## 1T-LiTiS2 (P-3m1)
r2SCAN meta-GGA results
elastic shear modulus: 47 GPa
Young's modulus: 112 GPa

## barium hafnium oxide Ba4Hf3O10 (#139)
HSE06 hybrid DFT results
average volume per atom: 15 A^3/atom

## CaNi2Si3 (C2/m)
r2SCAN meta-GGA results
elastic shear modulus: 76 GPa
Young's modulus: 191 GPa

## AlTaO4 (Pbcn), interstitial O
the study of a defect (r2SCAN, against HSE06's band edges) results
energy of formation of the defect with the Fermi energy at the gap centre, in the growth limit that favours it: 3.82 eV
interstitial formation energy at mid-gap (elemental reference): 2.72 eV
mid-gap defect formation energy minimised over sites and allowed chemical potentials: 3.82 eV

## bismuth vanadium oxide Bi6VO12 (#148)
r2SCAN+rVV10 results
calculated band-gap energy: 0.0 eV

## TiSb (Fm-3m)
r2SCAN meta-GGA results
average volume per atom: 22 A^3/atom
experimental value: TiSb (P63/mmc): volume = 22.91 Å³/atom (diffraction)

## intermetallic ErPdTl (#189), (10-10) surface plane
r2SCAN meta-GGA results
vacuum work function: 3.9 eV

## Lu2MgS4 (Fd-3m), (210) surface
r2SCAN+rVV10 results
surface energy γ: 1.0 J/m²